## Ti3N5 [I4/m]
r²SCAN results
bulk modulus: 168 GPa

## tetragonal SrTiO3 [I4/mcm]
r2SCAN+rVV10 results
density: 5.15 g/cm³
energy above competing phases: -53 meV/atom
cohesive energy: 6.61 eV/atom
measured: SrTiO3 (Pm-3m): density 5.13 g/cm³ (specific gravity)

## BaCeAs2 [R-3m], temperature: 600, bands: hse06, carriers: holes, doping: 19
perturbation theory (r2SCAN) results
electronic permittivity, as AMSET was given it: 14.0

## HoVB4 [P6/mmm]
r²SCAN results
phonon-limited resistivity at 300 K: 11 μΩ cm

## (10-10) TlBiTe2 surface [P63/mmc]
r2SCAN+rVV10 results
surface energy: 0.4 J/m²

## orthorhombic ZnSiN2
G0W0@r2SCAN results
least direct gap by G0W0 from r2SCAN: 5.55 eV
excess of the least direct gap over the band gap by G0W0 from r2SCAN: 0.32 eV

## Ca3NdO4 [Pm-3m], compare: mixture
LDA against the same mixture relaxed again results
energy in LDA above the mixture of its competing phases: 30 meV per atom

## PbTi3O7 [C2]
r²SCAN results
formation energy: -2.9 eV per atom

## Zr6NbN8 [P63/mmc]
r²SCAN results
remark: the magnetic order is undecided
largest atomic moment: 0.09 μB
magnetisation: 0.05 T
size of the spin polarisation at Fermi level: 26 %
lead of parallel spins over the best other order: 3 meV per magnetic atom

## SiS2F12 [P-3]
r2SCAN+rVV10 results
volume: 14 Å³ per atom

## ordered K0.5Na0.5P3 [P1]
r²SCAN results
volume: 26 Å³ per atom

## Fr2CsH3 [Cmcm]
r²SCAN results
volume: 31 Å³ per atom

## HfO2 [Pbcn]
DD-r2SCANH with spin-orbit coupling results
excess of the least direct gap over the band gap by DD-r2SCANH: 0.04 eV

## SrPb4Se5 [P4/mmm]
Boltzmann equation in r2SCAN+rVV10 results
mean width of the phonons, as a share of their frequency, at 300 K by the Boltzmann equation in r2SCAN: 8.51 %

## CaAl3(NO2)F12 [C2/m]
r2SCAN+rVV10 results
shear modulus: 39 GPa
Young's modulus: 97 GPa

## LiVMoO6 [R3]
r²SCAN results
electronic permittivity by r2SCAN: 5.53

## NiRhTeO6 [P42nm]
r2SCAN+U results
remark: the magnetic order is undecided
magnetic moment: 0.3 μB per atom

## In2SbSe2 [C2/m]
r2SCAN+rVV10 results
calculated least direct gap: 1.09 eV

## cubic Mg3N2
r2SCAN with independent particles and G0W0's gap, at long wavelengths results
long-wave birefringence by independent particles: 0.000
long-wave refractive index by independent particles: 2.07
measured: Mg3N2 (Ia-3): refractive index 2.3 (film, at 886 nm, spectroscopic ellipsometry)

## Li2IrSi3 [P63/mmc]
r²SCAN results
volume: 14 Å³ per atom

## GeBr4 [I-43m]
r2SCAN+rVV10 results
volume: 39 Å³ per atom
measured: GeBr4 (P21/c): volume 34.68 Å³/atom (93 K, diffraction)

## LiSc2Cu [F-43m]
r²SCAN results
ratio of the second-greatest to the greatest of the three principal plasma energies: 1
share of sunlight that a flat surface absorbs: 36 %
transmittance of daylight through a film 10 nm thick: 31 %
plasmonic quality −ε1/ε2 at 633 nm: 0.87
reflectance at 633 nm: 72 %
contrast of the reflectance between polarisations at 633 nm: 0 points

## Rb2Si4O9 [P-1], temperature: 300
HSE results
lattice thermal conductivity in its best direction at 300 K by the Boltzmann equation in HSE06: 2.10 W/(m K)
mean lattice thermal conductivity with one isotope of each element at 300 K by the Boltzmann equation in HSE06: 1.29 W/(m K)
share of the heat-carrying phonons' scattering that is by four-phonon collisions at 300 K by the Boltzmann equation in HSE06: 27.5 %
free path beyond which half of the heat is carried at 300 K by the Boltzmann equation in HSE06: 1.8 nm
lattice thermal conductivity along a at 300 K by the Boltzmann equation in HSE06: 2.10 W/(m K)
lattice thermal conductivity along b at 300 K by the Boltzmann equation in HSE06: 0.62 W/(m K)

## GaAl2Sb3 [Cc], (101) surface
r2SCAN+rVV10 results
surface energy: 0.7 J/m²

## YNbN2 [P63/mmc], temperature: 300, mass of: N, mass: 28.0
Boltzmann equation in r2SCAN, with N's mass set to 28 results
remark: without scattering by electrons
mean lattice thermal conductivity at 300 K by the Boltzmann equation in r2SCAN, with one element's mass changed: 37.10 W/(m K)
lattice thermal conductivity in its best direction at 300 K by the Boltzmann equation in r2SCAN, with one element's mass changed: 39.07 W/(m K)
lattice thermal conductivity in its worst direction at 300 K by the Boltzmann equation in r2SCAN, with one element's mass changed: 33.16 W/(m K)
ratio of the best direction's lattice thermal conductivity to the worst's at 300 K by the Boltzmann equation in r2SCAN, with one element's mass changed: 1.18
mean lattice thermal conductivity with one isotope of each element at 300 K by the Boltzmann equation in r2SCAN, with one element's mass changed: 37.13 W/(m K)
lattice thermal conductivity along a at 300 K by the Boltzmann equation in r2SCAN, with one element's mass changed: 39.07 W/(m K)

## BaAl4SnTe8 [C2]
r²SCAN results
shear modulus: 13 GPa
Young's modulus: 30 GPa

## (010) Mg2Cu6Si3 surface [Ibam]
r²SCAN results
remark: perhaps lowered by a distortion
surface energy: 0.8 J/m²

## Li4CuAgSb2 [P-4m2]
r²SCAN results
shear modulus: 31 GPa
Young's modulus: 78 GPa

## ThPa3C4 [Cmmm]
GGA-PBEsol results
formation energy: -0.4 eV per atom

## Li2BaSiS4 [I-42m]
HSE results
calculated least direct gap: 3.71 eV
calculated band gap with spin-orbit coupling: 3.71 eV

## MgZnO2 [P3m1]
HSE results
calculated least direct gap: 3.37 eV
measured: MgZnO2 (alloy, P63mc): band gap 4.5 eV (film)

## Cu3Sc2InO6 [P63/mcm]
r2SCAN+U results
shear modulus: 42 GPa
Young's modulus: 115 GPa